First-principles data

| Formula | Case | Method | Mean atomic volume [Å^3/atom] | expt. |
|---|---|---|---|---|
| K2NiF4-type strontium orthotitanate | at 8 GPa | WC | 12.8 | Sr2TiO4 (I4/mmm) at ambient pressure: volume 13.58 Å³/atom (diffraction) |